Calculated properties

Compound	Symmetry	System	Method	Remark	Result	experiment
CdO3Ti	Pmc2_1, no. 26	neutral v_{Ti} center, 40-atom cell	PBEsol	-	calculated largest eigenvalue gap in the neighborhood of the Fermi level 2.053 eV; calculated occupied-unoccupied gap 0.000 eV	undoped CdO3Ti (phase not stated): band gap 2.8 eV
CsLaPbF6	P3	-	LDA	-	calculated largest eigenvalue gap in the neighborhood of the Fermi level 4.994 eV; calculated occupied-unoccupied gap 4.994 eV	-
C2NaO2	P2_1/c, no. 14	neutral v_{C} center (site 1 of 2), 40-atom cell	SCAN+rVV10	-	calculated largest eigenvalue gap in the neighborhood of the Fermi level 1.929 eV; calculated occupied-unoccupied gap 1.929 eV	-
AlAs3In3Sb	Pm, no. 6	-	GW (G0W0 from r2SCAN)	-	calculated largest eigenvalue gap in the neighborhood of the Fermi level 0.451 eV; calculated occupied-unoccupied gap 0.451 eV	-
Mn3O7Zn	R-3, no. 148	Cd_{Zn} center, 1 in 4	r2SCAN+rVV10	not the ground state	calculated largest eigenvalue gap in the neighborhood of the Fermi level 1.946 eV; calculated occupied-unoccupied gap 1.946 eV	-
At4Hf	P-1, no. 2	-	r2SCAN+D3(BJ)	-	calculated largest eigenvalue gap in the neighborhood of the Fermi level 1.923 eV; calculated occupied-unoccupied gap 1.923 eV	-
cubic O2Sn	Pa-3, no. 205	Co_{Sn} center, 1 in 8	TM	doubtful	calculated largest eigenvalue gap in the neighborhood of the Fermi level 1.012 eV	undoped O2Sn (phase not stated): band gap 3.6 eV (bulk, approximate)
Cd15Mg6Sb2Te19	Cm, no. 8	close pair	r2SCANh	doubtful	calculated largest eigenvalue gap in the neighborhood of the Fermi level 1.404 eV	-
BMg3N3	P6_3/mmc, no. 194	Te_{B} center, 1 in 6	HSE06	-	calculated largest eigenvalue gap in the neighborhood of the Fermi level 1.200 eV; calculated occupied-unoccupied gap 1.200 eV; total magnetic moment per cell 1 Bohr magnetons; maximum local spin moment 0.179 Bohr magnetons	-
CN2Zn	C2, no. 5	-	DD-PBE0	-	calculated largest eigenvalue gap in the neighborhood of the Fermi level 5.828 eV; calculated occupied-unoccupied gap 5.828 eV	CN2Zn (I-42d): band gap 4.32 eV (indirect gap)
S2SeY2	Immm, no. 71	As_{S} center, 1 in 14	HISS	doubtful	calculated largest eigenvalue gap in the neighborhood of the Fermi level 1.374 eV	-
CaMo2O4	Imma, no. 74	W_{Mo} center, 1 in 8	HSE06	-	calculated largest eigenvalue gap in the neighborhood of the Fermi level 1.951 eV; calculated occupied-unoccupied gap 1.951 eV; total magnetic moment per cell 0.000 Bohr magnetons; maximum local spin moment 1.834 Bohr magnetons	-
AuBiO2	C2/m, no. 12	neutral Bi_{Au} center (site 2 of 2), 32-atom cell	r²SCAN	-	calculated largest eigenvalue gap in the neighborhood of the Fermi level 0.490 eV; calculated occupied-unoccupied gap 0.048 eV	-
KLi2F3	I4/mmm	-	WC	-	calculated largest eigenvalue gap in the neighborhood of the Fermi level 7.091 eV; calculated occupied-unoccupied gap 7.091 eV	-
Hf3S7SeZr	Pm, no. 6	Pt_{Hf} center (site 2 of 3), 1 in 6	r2SCAN+rVV10	-	calculated largest eigenvalue gap in the neighborhood of the Fermi level 0.830 eV; calculated occupied-unoccupied gap 0.830 eV	-
As2BaO6	C2/c, no. 15	I_{As} center (6-fold site), 1 in 8	HSEsol	-	calculated largest eigenvalue gap in the neighborhood of the Fermi level 3.996 eV; calculated occupied-unoccupied gap 3.996 eV	-
β-MgMoO4	C2/m, no. 12	Zr_{Mo} center (site 1 of 2), 1 in 4	HSE06	-	calculated largest eigenvalue gap in the neighborhood of the Fermi level 2.154 eV; calculated occupied-unoccupied gap 2.109 eV; total magnetic moment per cell 2 Bohr magnetons; maximum local spin moment 0.824 Bohr magnetons	MgMoO4 (C2/m): optical gap 4.97 eV (the energy at which the edge's Urbach tails converge, from 100 to 500 K, by optical absorption, on a single crystal)
Pt3S2Se3Te	-	As_{Se} center (site 3 of 3) in a sheet, 1 in 9	r2SCAN+SOC	-	calculated largest eigenvalue gap in the neighborhood of the Fermi level 0.984 eV; calculated occupied-unoccupied gap 0.000 eV	-
NaO7P2Y	P2_1, no. 4	Ge_{P} center (site 1 of 2), 1 in 8	B3LYP	-	calculated largest eigenvalue gap in the neighborhood of the Fermi level 4.976 eV; calculated occupied-unoccupied gap 1.998 eV; total magnetic moment per cell 1 Bohr magnetons; maximum local spin moment 0.653 Bohr magnetons	-
AlGa6N7	Cm, no. 8	neutral v_{Ga} center (site 3 of 6), 28-atom cell	r2SCAN0	doubtful: the moment doesn't fit the electron count, so bands are partly filled on this k-mesh	calculated largest eigenvalue gap in the neighborhood of the Fermi level 0.984 eV; calculated occupied-unoccupied gap 0.000 eV; total magnetic moment per cell 2 Bohr magnetons; maximum local spin moment 0.612 Bohr magnetons	-
SSeW	Pnnm, no. 58	neutral v_{S} center, 24-atom cell	GFN1-xTB (tight binding)	doubtful: it relaxed to a cell whose proportions differ from the given one's by over 8%	calculated largest eigenvalue gap in the neighborhood of the Fermi level 0.236 eV; calculated occupied-unoccupied gap 0.236 eV	SSeW (P3m1): optical gap 1.9 eV (film, 1 layer, 0 K, photoluminescence)
Ba2MgO6U	Fm-3m, no. 225	-	HSEsol+SOC	-	calculated largest eigenvalue gap in the neighborhood of the Fermi level 3.669 eV; calculated occupied-unoccupied gap 3.669 eV	-
Al3As3In2P2	Cm, no. 8	S_{P} center (next to 4 Al), 1 in 6	r²SCAN	-	calculated largest eigenvalue gap in the neighborhood of the Fermi level 0.803 eV; calculated occupied-unoccupied gap 0.000 eV	-
Fr4TlF5	I4	neutral F vacancy (5-fold site), 40-atom cell	LDA	-	calculated largest eigenvalue gap in the neighborhood of the Fermi level 3.207 eV; calculated occupied-unoccupied gap 0.395 eV	-